Calculated properties

compound & symmetry & experimental value & theory & result \\
\hline
calcite-type GaBO$_{3}$ & - & - & r2SCAN0 & ΔE$_{f}$ -2.41 eV/atom \\
spinel Cr$_{2}$ZnSe$_{4}$ & - & a = 10.443 Å (cubic) & LAK & a-axis length 10.699 angstrom \\
zincblende CdSe & F$\bar{4}$3m & - & rev-vdW-DF2 & elastic modulus C$_{33}$ 58.4 GPa; elastic modulus C$_{44}$ 20.7 GPa; elastic modulus C$_{66}$ 20.7 GPa \\
tetragonal CuBaSeF & P4/nmm & a = 4.239, c = 9.122 Å & vdW-DF3-opt2 & a-axis length 4.216 angstrom; c lattice constant 9.054 angstrom \\
tetragonal AuHf$_{2}$ & I4/mmm & a = 3.231, c = 11.606 Å (diffraction) & r2SCAN+rVV10 & a-axis length 3.215 angstrom; c lattice constant 11.638 angstrom \\
zinc-blende CuCl & F-43m & electronic permittivity = 3.7 & DFT (PBE) & ε$_{inf}$ 5.27 \\
kesterite ZnCu$_{2}$GeSe$_{4}$ & - & a = 5.607, c = 11.04 Å (powder XRD) & r2SCANh & a-axis length 5.598 angstrom; c lattice constant 11.093 angstrom \\
TbVO4 & I41/amd & a = 7.183, c = 6.331 Å (tetragonal zircon, diffraction) & optB88-vdW & a-axis length 7.183 angstrom; c lattice constant 6.324 angstrom \\